Sn2LaTaO6 (space group Pmm2) by DFT-PBEsol → crystallographic density Dx 6.536 g/cc, mean nearest-neighbor separation 2.043 angstrom, a-axis lattice constant 3.888 angstrom, b-axis length 7.944 angstrom, c lattice constant 5.374 angstrom, mean bond length between the Sn site and its 6 nearest neighbours 2.504 angstrom
Sc₃AlO₆ (space group No. 146) by DFT-PBE → crystallographic density Dx 3.868 g/cc, mean nearest-neighbor separation 1.990 angstrom, a-axis lattice constant 5.238 angstrom, c lattice constant 13.98 angstrom, mean bond length between the Sc site and its 6 nearest neighbours 2.141 angstrom
ZnSiPAs (space group No. 24) by DFT-PBE → crystallographic density Dx 3.990 g/cc, mean nearest-neighbor separation 2.339 angstrom, a-axis lattice constant 5.518 angstrom, b-axis length 5.565 angstrom, c lattice constant 10.81 angstrom, mean bond length between the Si site and its 4 nearest neighbours 2.332 angstrom
InGaBAs3 (space group P3m1) by DFT-PBE → crystallographic density Dx 5.221 g/cc, mean nearest-neighbor separation 2.327 angstrom, a-axis lattice constant 3.953 angstrom, c lattice constant 9.877 angstrom, mean bond length between the B site and its 4 nearest neighbours 2.291 angstrom
Sr₃HfMn₂O₉ (space group No. 123) by DFT (r2SCAN) (remark: not the ground state) → crystallographic density Dx 6.371 g/cc, mean nearest-neighbor separation 2.080 angstrom, a-axis lattice constant 3.948 angstrom, c lattice constant 11.63 angstrom, mean bond length between the Mn site and its 6 nearest neighbours 1.937 angstrom
Nb₂Se₅ (space group No. 139) by DFT-PBE → crystallographic density Dx 3.429 g/cc, mean nearest-neighbor separation 2.454 angstrom, a-axis lattice constant 6.834 angstrom, c lattice constant 12.04 angstrom, mean bond length between the Se site and its 2 nearest neighbours 2.474 angstrom
ScAl4GaN6 (space group P3m1) by DFT (LDA) → crystallographic density Dx 3.863 g/cc, mean nearest-neighbor separation 1.902 angstrom, a-axis lattice constant 3.157 angstrom, c lattice constant 15.27 angstrom, mean bond length between the Sc site and its 4 nearest neighbours 2.020 angstrom
In2GaAlS6 (space group R3) by DFT-PBE → crystallographic density Dx 4.233 g/cc, mean nearest-neighbor separation 2.441 angstrom, a-axis lattice constant 6.408 angstrom, c lattice constant 17.17 angstrom, mean bond length between the S site and its 4 nearest neighbours 2.568 angstrom
Pb₂Zn₂SeSTe₂ (space group No. 156) by DFT-PBEsol → crystallographic density Dx 5.927 g/cc, mean nearest-neighbor separation 2.570 angstrom, a-axis lattice constant 4.314 angstrom, c lattice constant 15.85 angstrom, mean bond length between the Pb site and its 4 nearest neighbours 2.951 angstrom
Ba₂ZrPbO₆ (space group No. 123), P4/mmm order with 67% unlike pairs by DFT-PBE → crystallographic density Dx 7.052 g/cc, mean nearest-neighbor separation 2.296 angstrom
SnSSe (space group Cm), Cm order with 42% unlike pairs by PBE+D3(BJ) → crystallographic density Dx 5.283 g/cc, mean nearest-neighbor separation 2.635 angstrom, a-axis lattice constant 24.54 angstrom, b-axis length 3.758 angstrom, c lattice constant 6.495 angstrom, conventional unit cell angle β 105.3 °
Li₂AgPb (space group No. 216) by DFT-PBEsol → crystallographic density Dx 7.505 g/cc, mean nearest-neighbor separation 2.870 angstrom, a-axis lattice constant 6.628 angstrom, mean bond length between the Pb site and its 8 nearest neighbours 2.870 angstrom; vs expt.: a = 6.678 Å (Li2EX series)
CsRe₂P₂ (space group No. 139) by DFT-PBEsol → crystallographic density Dx 8.631 g/cc, mean nearest-neighbor separation 2.644 angstrom, a-axis lattice constant 3.795 angstrom, c lattice constant 15.16 angstrom, mean bond length between the Re site and its 4 nearest neighbours 2.425 angstrom
VMoSTe₃ (space group No. 156) by rVV10 → crystallographic density Dx 6.381 g/cc, mean nearest-neighbor separation 2.650 angstrom, a-axis lattice constant 3.519 angstrom, c lattice constant 13.63 angstrom, mean bond length between the V site and its 6 nearest neighbours 2.714 angstrom
InGaSc₂N₄ (space group No. 156) by DFT-PBE → crystallographic density Dx 4.825 g/cc, mean nearest-neighbor separation 2.065 angstrom, a-axis lattice constant 3.482 angstrom, c lattice constant 10.83 angstrom, mean bond length between the Sc site and its 4 nearest neighbours 2.098 angstrom
MgHgPBr (space group No. 160) by DFT-PBEsol → crystallographic density Dx 4.941 g/cc, mean nearest-neighbor separation 2.503 angstrom, a-axis lattice constant 4.306 angstrom, c lattice constant 21.09 angstrom, mean bond length between the P site and its 4 nearest neighbours 2.477 angstrom
NiCoIn (space group No. 156) by DFT-PBEsol → crystallographic density Dx 9.595 g/cc, mean nearest-neighbor separation 2.520 angstrom, a-axis lattice constant 4.184 angstrom, c lattice constant 5.307 angstrom, mean bond length between the Co site and its 14 nearest neighbours 2.749 angstrom
TiSn3S8 (space group R-3m) by DFT-PBE → crystallographic density Dx 3.878 g/cc, mean nearest-neighbor separation 2.526 angstrom, a-axis lattice constant 7.469 angstrom, c lattice constant 17.56 angstrom, mean bond length between the Ti site and its 6 nearest neighbours 2.475 angstrom
NiCu₄Al₇ (space group No. 47) by DFT-PBE → crystallographic density Dx 4.423 g/cc, mean nearest-neighbor separation 2.516 angstrom, a-axis lattice constant 4.203 angstrom, b-axis length 5.162 angstrom, c lattice constant 8.681 angstrom, mean bond length between the Ni site and its 10 nearest neighbours 2.529 angstrom; vs expt.: NiCu4Al7 (R-3m): density = 5.48 g/cm³
Cu₃PS₄ (space group No. 4) by DFT (r2SCAN) → crystallographic density Dx 4.082 g/cc, mean nearest-neighbor separation 2.144 angstrom, a-axis lattice constant 6.246 angstrom, b-axis length 6.413 angstrom, c lattice constant 7.105 angstrom, conventional unit cell angle β 90.01 °
CoPtAl₂ (space group No. 156) by DFT-PBEsol → crystallographic density Dx 9.188 g/cc, mean nearest-neighbor separation 2.479 angstrom, a-axis lattice constant 2.802 angstrom, c lattice constant 24.56 angstrom, mean bond length between the Pt site and its 12 nearest neighbours 2.744 angstrom
In₂GaSb₃ (space group No. 44) by DFT-PBEsol → crystallographic density Dx 5.656 g/cc, mean nearest-neighbor separation 2.708 angstrom, a-axis lattice constant 4.510 angstrom, b-axis length 13.54 angstrom, c lattice constant 6.392 angstrom, mean bond length between the Sb site and its 4 nearest neighbours 2.766 angstrom
TlAlZr₂O₆ (space group No. 38) by DFT-PBEsol → crystallographic density Dx 4.764 g/cc, mean nearest-neighbor separation 1.968 angstrom, a-axis lattice constant 7.327 angstrom, b-axis length 5.723 angstrom, c lattice constant 8.475 angstrom, mean bond length between the Al site and its 5 nearest neighbours 1.860 angstrom
ScGd (space group No. 221) by DFT (LDA) (remark: not the ground state) → crystallographic density Dx 6.593 g/cc, mean nearest-neighbor separation 3.210 angstrom, a-axis lattice constant 3.707 angstrom, mean bond length between the Sc site and its 8 nearest neighbours 3.210 angstrom
zinc-blende CdS (space group No. 216), -2% biaxial strain in the (001) plane by DFT-PBEsol → crystallographic density Dx 4.933 g/cc, mean nearest-neighbor separation 2.510 angstrom, shortest S–X distance (X in the first shell) 2.510 angstrom, largest S–ligand distance in the first coordination shell 2.510 angstrom, relative change in the (001) interplanar spacing 2.898 %; vs expt.: unstrained CdS (sphalerite, F-43m): density = 4.826 g/cm³
Zr₂GeSiO₈ (space group No. 156) by DFT-PBEsol → crystallographic density Dx 2.386 g/cc, mean nearest-neighbor separation 1.767 angstrom, a-axis lattice constant 5.672 angstrom, c lattice constant 10.27 angstrom, mean bond length between the Zr site and its 4 nearest neighbours 1.926 angstrom
ScGa₃Al₂P₆ (space group No. 156) by DFT-PBEsol → crystallographic density Dx 3.245 g/cc, mean nearest-neighbor separation 2.377 angstrom, a-axis lattice constant 3.874 angstrom, c lattice constant 19.44 angstrom, mean bond length between the P site and its 4 nearest neighbours 2.394 angstrom
Pb₂SbBr (space group No. 123) by DFT-PBE → crystallographic density Dx 7.561 g/cc, mean nearest-neighbor separation 3.179 angstrom, a-axis lattice constant 4.613 angstrom, c lattice constant 6.359 angstrom, mean bond length between the Br site and its 6 nearest neighbours 3.234 angstrom
Y₃ScP₄ (space group No. 221) by DFT (r2SCAN) → crystallographic density Dx 4.113 g/cc, mean nearest-neighbor separation 2.801 angstrom, a-axis lattice constant 5.603 angstrom, mean bond length between the Sc site and its 6 nearest neighbours 2.801 angstrom
VMo₃Se₈ (space group No. 44) by r2SCAN+rVV10 → crystallographic density Dx 6.545 g/cc, mean nearest-neighbor separation 2.510 angstrom, a-axis lattice constant 3.313 angstrom, b-axis length 25.84 angstrom, c lattice constant 5.752 angstrom, mean bond length between the V site and its 6 nearest neighbours 2.482 angstrom
Ti₂SSe₃ (space group No. 156) by PBE+D3(BJ) → crystallographic density Dx 5.075 g/cc, mean nearest-neighbor separation 2.496 angstrom, a-axis lattice constant 3.446 angstrom, c lattice constant 23.21 angstrom, mean bond length between the Ti site and its 6 nearest neighbours 2.508 angstrom
InGa₂Sb₃ (space group No. 156) by DFT-PBEsol → crystallographic density Dx 5.601 g/cc, mean nearest-neighbor separation 2.692 angstrom, a-axis lattice constant 4.409 angstrom, c lattice constant 21.82 angstrom, mean bond length between the Sb site and its 4 nearest neighbours 2.711 angstrom